Formula  Space group  Case  Method  Remark  Result  lab value
PbCrF6  R-3, rhombohedral  -  DFT (PBEsol)  -  net magnetic moment μ 0.2 μB/atom  -
InSbF6  R-3  -  HSE06+BSE  -  lowest direct exciton binding energy 1.214 eV; lowest dipole-allowed exciton energy 3.465 eV; 589 nm refractive index with excitonic contributions included 1.845  -
antifluorite Mg2Ge  Fm-3m  +2% uniaxial strain along [001]  DFT (PBEsol)  doubtful: the gap is so narrow that the bands may be crossed or inverted  computed smallest direct gap 0.937 eV  unstrained Mg2Ge (antifluorite, Fm-3m): smallest direct gap 1.64 eV (E0 transition at k = 0, tentative assignment, electroreflectance)
ZnInGaSe3Te  P1  -1.2% uniaxial strain along [100]  revM06  -  computed band-gap energy 3.4 eV  -
C28H30O2S2  P-1, triclinic  -  DD-PBE0  -  computed band-gap energy 2.5 eV  -
ZrIrGa5  P4/mmm, tetragonal  -  PET-OMat-S (machine-learned potential)  -  average volume per atom 18 Å³/atom  -
Ca6SO2F6  P-31m, trigonal  -  SevenNet-l3i5+D3(BJ) (machine-learned potential)  -  lowest q = 0 optical phonon frequency ν_opt (minus sign if imaginary) 98.82 cm⁻¹  -
α-Sr2VO4  I4/mmm, tetragonal  -1.5% (100) biaxial strain, out-of-plane dimension fixed  PBEsol+DMFT  -  largest long-lived d-shell local moment in the paramagnetic state 0.673 Bohr magnetons; largest equal-time local magnetic moment of any d shell 1.575 Bohr magnetons; mass enhancement factor 2.103  -
V2Pd3  I4/mmm  +1.5% uniaxial strain along [110]  DFT (PBEsol)  -  DOS within ~0.2 eV of EF 0.997 states/eV per atom; E_strain 1.232 meV per atom; σ (uniaxial, tension positive) 2.071 GPa  -
BaBi2Se6  P-31m  -  HSE06 hybrid DFT  doubtful: it includes the strain energy of another functional's geometry  formation energy per atom -0.5 eV/atom  -
ScPtCuSn  F-43m  -  DFT (PBEsol)  -  elastic tensor component C44 68.28 GPa; Poisson's ratio (Hill) 0.408  -
CoPdAu2In  P3m1, trigonal  [0001] axis strained uniaxially by +2%  DFT (PBEsol)  -  DOS within ~0.4 eV of EF 0.938 states/eV per atom; maximum spin magnetic moment on a single atom 1.867 Bohr magnetons; E_strain 3.222 meV per atom; σ (uniaxial, tension positive) 2.734 GPa  -
PbLa2O4  Cmcm, orthorhombic  -  DD-r2SCANH  -  computed smallest direct gap 4.579 eV  -
ordered Mg1.5Cd0.5SnS3  P4mm, tetragonal  -  HSE06 hybrid DFT  -  computed smallest direct gap 1.435 eV  -
Li2AgF3  P-3m1, trigonal  3 GPa  LAK  doubtful: the cell isn't fully relaxed  threshold energy for strong absorption (10 per micrometer) 4.426 eV; R at 589 nm 6.692 %; refractive index at a wavelength of 589 nm 1.698; k (589 nm) 0.000; refractive index at a wavelength of 193 nm 1.597; k (193 nm) 0.595  -
tin ditelluride  Pa-3, cubic  -  PET-OMat-S (machine-learned potential)  -  average volume per atom 37 Å³/atom  -
Ba4ZnCuF12  C2/m, monoclinic  -  DFT (PBEsol)  -  net magnetic moment μ 0.1 μB/atom  -
LaIn3  Pm-3m  -  WC  -  lowest q = 0 optical phonon frequency ν_opt (minus sign if imaginary) 67.15 cm⁻¹  -
L12 NbIr3  -  -  TM  -  formation energy per atom -0.6 eV/atom  -
Fe5Pt4Ni4  I4/m  at 4 GPa  r2SCAN meta-GGA  -  net magnetic moment μ 1.5 μB/atom  -
C50H48N6S2  P-1, triclinic  -  r2SCAN+D3(BJ)  doubtful: the cell isn't fully relaxed; without LO-TO splitting  highest-frequency Γ mode without LO–TO splitting 3258 cm⁻¹  -
Ti4GaC3 MAX phase  -  +2% (0001) biaxial strain  DFT (PBEsol)  -  average volume per atom 12 Å³/atom  -
Mo3C2  Cmcm  -  DFT (PBEsol)  -  DOS within ~0.2 eV of EF 0.416 states/eV per atom  -
Y2Co4Si3P  P4mm, tetragonal  spin-unpolarized  r2SCAN meta-GGA  -  average volume per atom 14 Å³/atom  -
SnTa2Te5Se  Cm, monoclinic  -  r2SCAN+rVV10  -  average of the 4 shortest interatomic distances from the Sn site 3.051 Å  -
MoPt2Se5Te  Cm, monoclinic  [010] axis strained uniaxially by -0.75%  DFT-LDA  doubtful: the gap is so narrow that the bands may be crossed or inverted  computed smallest direct gap 0.073 eV  -
SrHgGeSe4  Ama2  at 3 GPa  r2SCAN+D3(BJ)  -  computed smallest direct gap 1.287 eV  SrHgGeSe4 (Ama2) at ambient pressure: band gap 2.42 eV (powder)
beta-tridymite silicon dioxide  P63/mmc, hexagonal  -  HSE06 hybrid DFT  -  a-axis lattice constant 5.231 Å; c 8.537 Å; density 1.973 g cm⁻³; average nearest-neighbor distance 1.601 Å; shortest O–neighbor distance in the first coordination shell 1.601 Å; first-shell O bond distance (max.) 1.601 Å  a = 5.03, c = 8.22 Å (high tridymite, high-temperature form), density 2.2 g/cm³ (high tridymite, given as specific gravity)
Fe3Ru4Si  I4/mmm  -  PET-OMat-S (machine-learned potential)  -  bulk modulus B 197 GPa  -
ordered PbS0.75Se0.25  Pmm2, orthorhombic  -  rev-vdW-DF2  -  average volume per atom 27 Å³/atom  -
mercury(II) tungstate  I41/a, tetragonal  -  BEEF-vdW  -  formation energy per atom -1.5 eV/atom  HgWO4 (C2/c): formation enthalpy -937 kJ/mol (298 K)
hafnium sesquioxide  C2/m, monoclinic  uniaxial strain ∥ [010]: +1.5%, transverse dimensions constant  HSE06 hybrid DFT  -  DOS within ~0.2 eV of EF 0.282 states/eV per atom  -